DFT results

Q: What does LDA give for NaCl-type lutetium monosulfide?
A: The density of states within about 0.2 eV of the Fermi level is 0.392 states/eV per atom, the mean Fermi velocity is 9.926 10⁵ m/s, the shear modulus (Hill average) is 55.58 GPa, the Young's modulus (Hill average) is 144.8 GPa, the elastic constant C11 is 315.8 GPa and the elastic constant C12 is 25.41 GPa.

Task: estimate the LDA result for GeSc2Se2Te2 in Imm2 (-2% biaxial strain parallel to (001)).
Answer: lattice constant a 5.426 Å, lattice constant b 5.519 Å, lattice constant c 11.07 Å, density 5.768 g/cm³, mean distance to the nearest neighbour 2.661 Å and shortest distance from Te to its first shell of neighbours 2.719 Å

Q: What does PET-OMat-S (machine-learned potential) give for AlGaIn2N4 in Cm (-1% [100] uniaxial strain)?
A: The energy relative to the unstrained cell is 0.838 meV/atom and the uniaxial stress, positive in tension is -1.996 GPa.

As measured, TiO2 (P42/mnm) at ambient pressure has a volume of 10.39 Å³/atom (300 K, diffraction).
Task: estimate the CHGNet 0.3.0 (machine-learned potential) result for titanium(IV) oxide in P42/nmc (at p = 16 GPa).
Answer: volume 9.4 Å³ per atom